First-principles data

r2SCAN gives the (010) facet of Pd₃Au₄ (space group Immm, orthorhombic) (slab thickness = 9.8 Å) a γ_surf of 1.48 J m-2.
r2SCAN+rVV10 predicts that substitutional Cu on the W site (Cu_W) in Ba₂WO₅ (space group Pnma, orthorhombic) (1 out of 4) has a net spin magnetization integrated over the cell of 1 Bohr magnetons and a maximum spin magnetic moment on a single atom of 0.607 Bohr magnetons.
HSE06 predicts that the (100) facet of FeCoGa (space group I4mm, tetragonal) (slab thickness = 5.7 Å) has a computed bandgap energy of 0.00 eV.
PBEsol gives SrMgZnF6 (space group P312) a mass density of 3.871 g/cc, a mean NN distance of 2.043 Å, a unit cell dimension a of 5.278 Å, a lattice constant c of 5.180 Å, a mean Zn–neighbor distance (6 nearest neighbors) of 2.037 Å and a mean Mg–neighbor distance (6 nearest neighbors) of 1.988 Å.
BEEF-vdW gives the (100) facet of ordered GaAs₀.₅Sb₀.₅ (space group P2₁, monoclinic) (slab thickness = 11.4 Å) a density of states within about 0.2 eV of the Fermi energy of 0.229 states/eV per atom.
HISS gives the (11-20) surface of Zr2TaMoC4 (space group R3m) (8.0 Å film) a computed bandgap energy of 0.00 eV.
HSE06 predicts that the (110) facet of La₂ZnIn (space group P4/mmm, tetragonal) (slab thickness = 8.0 Å) has a density of states within about 0.2 eV of the Fermi energy of 0.786 states/eV per atom.
r2SCAN predicts that substitutional C on the N site (C_N) (next to 1 Al and 3 Ga) in ordered In₀.₁₂₅Ga₀.₆₂₅Al₀.₂₅N (space group P4̄m2, tetragonal) (1 out of 16) has a unit cell dimension a of 6.427 Å, a lattice constant c of 4.530 Å, a mean distance between the dopant and its 4 nearest neighbours of 1.971 Å and a ΔV_atom/V_atom of 0.836 %.
r2SCAN+rVV10 predicts that substitutional Fe on the Cu site (Fe_Cu) in BaNiCu₂ (space group R3̄m, rhombohedral) (1 out of 16) (remark: doubtful: it includes the strain energy of another functional's geometry) has an energy of substitution of 0.52 eV.
PBEsol gives a neutral O self-interstitial (Oᵢ) in IrMnO₄ (space group I4₁md, tetragonal) (24-atom supercell) a density of states within about 0.4 eV of the Fermi energy of 0.402 states/eV per atom, a net spin magnetization integrated over the cell of 0.094 Bohr magnetons and a maximum spin magnetic moment on a single atom of 2.222 Bohr magnetons.
PBEsol predicts that substitutional In on the Al site (In_Al) in a sheet of AlAsSiS (1 out of 12) has an energy of substitution of 0.74 eV.
PET-OMAD-S (machine-learned potential) predicts that a neutral Ti vacancy (Vac_Ti) in TiV₄Mo₃ (space group P4/mmm, tetragonal) (32-atom simulation cell, with respect to the elemental phases) has a formation enthalpy of 2.77 eV.
HSE06+D3(BJ) predicts that Li₂IrBr₆ (space group P3̄1m, trigonal) has a ΔHf of -1.10 eV per atom.
MACE-MPA-0 (machine-learned potential) gives ordered Cs₂PdTe₁.₅Se₀.₅ (space group Pm, monoclinic) a VRH shear modulus G of 5.73 GPa, a Hill-averaged Young's modulus of 15.64 GPa, a maximum zone-centre vibrational frequency of the computational cell of 177.8 cm^-1, a Poisson's ratio (Hill) of 0.365, an isotropic aggregate VP of 2.264 km s⁻¹ and a transverse wave speed cT in a polycrystalline solid of 1.045 km s⁻¹.
HSE06 predicts that CuAuAl₂Se₄ (space group I4̄, tetragonal) has a ΔHf of -0.71 eV per atom.
In experiments on HfSiO4 (I41/amd), the volume is 10.73 Å³/atom (diffraction). PBEsol predicts that HfSiO₄ (space group I4₁/amd, tetragonal) has a V/N of 10.8 Å³/atom.
r2SCAN predicts that Fe₄CoPtNi₂ (space group Pmm2, orthorhombic) has a density of states within about 0.4 eV of the Fermi energy of 0.705 states/eV per atom, a spin polarization near the Fermi level of -64.17 % and a maximum spin magnetic moment on a single atom of 3.159 Bohr magnetons.
SCAN+rVV10 gives neutral antisite N on the Cr sublattice (N_Cr) (8-fold site) in Cr₈N (space group P4₂/mnm, tetragonal) (36-atom supercell) (remark: doubtful) a spin polarization near the Fermi level of -5.03 %, a net spin magnetization integrated over the cell of 3.295 Bohr magnetons and a maximum spin magnetic moment on a single atom of 2.225 Bohr magnetons.
r2SCAN+D3(BJ) predicts that MgIn₃Ga₂O₈ (space group Imm2, orthorhombic) has a density of states within about 0.4 eV of the Fermi energy of 0.093 states/eV per atom.
PET-OMat-S (machine-learned potential) predicts that Pt2Cu5 (space group C2/c) has a V/N of 13.1 Å³/atom.
SG4 predicts that TaNiGe (space group Pnma) has a computed bandgap energy of 0.00 eV.
HSE06+D3(BJ) predicts that a 2D sheet of W₂N₃ (space group P6₃/mmc, hexagonal) (2-layer) has a computed bandgap energy of 0.00 eV.
HSE06 predicts that substitutional Ru on the Si site (Ru_Si) in TaSi₂ (space group P3₁12, trigonal) (1 out of 18) has a density of states within about 0.4 eV of the Fermi energy of 0.303 states/eV per atom.
rVV10 predicts that a 2D sheet of Ti₂Sn₃Se₁₀ (space group C2/m, monoclinic) (2-layer) has an E_vac − EF of 5.94 eV.
Experimentally, Sr2CoGe2O7 (P-421m) has a = 8.162, c = 5.31 Å (2.5 K, powder neutron diffraction). HSE06 predicts that melilite Sr₂CoGe₂O₇ has a unit cell dimension a of 8.183 Å and a lattice constant c of 5.347 Å.
MACE-MPA-0 (machine-learned potential) gives Pd substituting for Cu (site 2 of 3) in Co2NiCu3Al6 (space group Cm) (1 in 9) an energy of substitution of -1.10 eV.
r2SCAN predicts that the (110) facet of Ti₆C₅ (space group C2/m, monoclinic) (slab thickness = 8.7 Å) has a density of states within about 0.2 eV of the Fermi energy of 0.419 states/eV per atom.
r2SCAN+D3(BJ)-ATM predicts that the (100) facet of ordered Cd₀.₄Hg₀.₄Zn₀.₂Te (space group I4̄m2, tetragonal) (slab thickness = 4.5 Å) has a computed lowest direct bandgap of 1.780 eV.
r2SCAN+D3(BJ)-ATM gives the (100) facet of Ba₂Pt₂In (space group C2/c, monoclinic) (slab thickness = 10.1 Å) a density of states within about 0.2 eV of the Fermi energy of 0.532 states/eV per atom.
PBEsol+D3 predicts that the (001) surface of Ag2S (space group P212121) (10.6 Å film) has a valence band maximum below the vacuum level of 5.41 eV.
LDA gives the (100) facet of Sc₄GeO₈ (space group C2/m, monoclinic) (slab thickness = 5.0 Å) (remark: doubtful: it includes the strain energy of another functional's geometry) a γ_surf of 1.22 J m-2.
PBEsol gives a (110)-cut slab of MgMnRhPt (around 9 angstroms thick, outermost magnesium swapped out for lithium) an E_vac − EF of 4.31 eV.